Simulation summary

crystal; symmetry; system; theory; result; expt.
MgAl3B8; Fmmm; -; PET-OMat-S (machine-learned potential); cell volume per atom 8.7 A^3/atom; -
Si2N2O; Cmc21; at 20 GPa; PBEsol; directional harmonic mean hole mass ⟨1/m_h*⟩⁻¹ 1.264 m₀; -
YAlO3 (yttrium aluminum oxide); R32; +2.4% uniaxial strain along [1-100]; HSE06; computed min. direct gap 5.835 eV; -
SrCaIr3O8; R3m; -; PBE+rVV10L; computed electronic band gap 0.00 eV; -
MgCdGeSiO6; R3; +3% biaxial strain in the (0001) plane, other dimensions held; PET-MAD-S 1.6 (machine-learned potential); "total energy per atom referenced to zero strain 28.25 meV atom⁻¹; half-trace of the in-plane stress tensor (compression negative) 14.18 GPa"; -
Al2PAs; P-4m2; +1% uniaxial strain along [110]; PBE; cell volume per atom 22.3 A^3/atom; -
Ba2CoTaO6 (barium cobalt tantalum oxide); P4/mmm; -; PBE; net magnetization 0.30 μB per atom; -
ZrPtSi (zirconium platinum silicide); F-43m; -; PBEsol; minimum optical phonon frequency ω_min at the Γ point (imaginary modes negative) 216.9 cm⁻¹; -
ZrSnS4 (zirconium tin sulfide); -; sheet, -1% uniaxial strain in its plane, at right angles to a shortest lattice vector; MACE-MPA-0 (machine-learned potential); minimum optical phonon frequency ω_min at the Γ point (imaginary modes negative) 51.94 cm⁻¹; -
Sc2Ta2GaAs (scandium tantalum gallium arsenide); F222; -; PET-MAD-S 1.6 (machine-learned potential); cell volume per atom 17.9 A^3/atom; -
FePd intermetallic; R-3m; -2% biaxial strain in the (10-10) plane; WC; "mean density of states in a window of roughly ±0.2 eV centred on E_F 0.942 states/eV per atom; average Fermi velocity 3.631 10⁵ m/s; spin polarization ratio near the Fermi energy -70.15 %; maximum site-projected spin moment 2.952 μB"; unstrained FePd (P4/mmm): ordered moment 3.01 μB (for Fe, extrapolated from room temperature to 0 K, by neutron diffraction)
PdNiSi (palladium nickel silicide); P-62m; +4.5% uniaxial strain along [0001]; PET-OMat-S (machine-learned potential); "total energy per atom referenced to zero strain 8.185 meV atom⁻¹; uniaxial tensile stress (negative in compression) 4.928 GPa"; -